Formula	Symmetry	Case	Functional	Remark	Result	experimental value
Li₂PbGeS₄	#121	-	r2SCAN meta-GGA	-	E_f -0.97 eV per atom	-
CaBiBS₄	#12	-	PET-OMAD-S (machine-learned potential)	-	volume per atom 22.4 Å³ per atom	-
KNbO3	R-3	-	AM05	-	computed E_gap 3.85 eV	-
BiInO₃ (bismuth indate)	#62	-	r²SCAN+D4	doubtful: it includes the strain energy of another functional's geometry	E_f -1.59 eV per atom	-
HfTi₄ZrN₆	#123	-	r2SCAN meta-GGA	-	density ρ 7.243 g/cm3; mean NN distance 2.097 Å; lattice parameter a 3.089 Å; c-axis lattice parameter 13.10 Å; mean distance d_avg of the 6 nearest atoms from the Zr site 2.197 Å	-
ordered CuAl₀.₅Ga₀.₅O₂	#187	superlattice, 2/2 stacking	r2SCAN meta-GGA	-	density ρ 5.723 g/cm3; mean NN distance 1.883 Å; lattice parameter a 2.908 Å; c-axis lattice parameter 22.81 Å; average distance from Al to its 6 nearest neighbors 1.927 Å; average distance from Ga to its 6 nearest neighbors 1.971 Å	-
monoclinic lanthanum niobate	-	-	r2SCAN meta-GGA	-	minimum distance from Nb to its nearest neighbors 1.852 Å; longest Nb bond length in the first coordination shell 1.905 Å	-
In₃AlN₃Sb	#8	-	DFT (PBEsol)	-	volume per atom 17.5 Å³ per atom	-
ordered Ba₀.₂₅Sr₀.₇₅Te	#65	-	MS0	-	computed E_gap 2.20 eV	-
TiRhAl2	P4/mmm	-	DFT (PBEsol)	without LO-TO splitting	highest-frequency Γ mode without LO–TO splitting 357 cm^-1	-
TiSnO₄	#119	-	r2SCAN meta-GGA	-	highest Γ-point phonon frequency of the simulation cell 815.2 cm^-1; enthalpy of mixing ΔH_mix from the I41/amd end members TiO₂ and SnO₂ 37.95 meV/atom	-
ordered Mg₀.₄Cd₀.₄Hg₀.₂Te	#160	-3.6% equibiaxial strain in (0001), other strain components zero	TASK	-	computed E_gap 1.56 eV	-
Au₃Ag₃Al₂	#189	-	LAK	doubtful: it includes the strain energy of another functional's geometry	E_f -0.14 eV per atom	-
CsCdCl₃ (cesium cadmium chloride)	#194	-	r²SCAN+SOC	-	volume per atom 30.7 Å³ per atom	CsCdCl3 (Pm-3m): volume 28.12 Å³/atom (diffraction)
MnFeNiGa	#216	5 GPa	SCAN	-	DOS near EF (about ±0.2 eV) 0.516 states/eV per atom; mean Fermi speed 2.258 10⁵ m/s; spin polarization near the Fermi level 73.15 %; largest on-site spin moment 3.095 μ_B	-
2H-silicon	-	-	QSGW	-	computed lowest direct band-gap energy E_dir 1.833 eV	Si (crystalline silicon, Fd-3m): smallest direct gap 3.35 eV (E0' transition)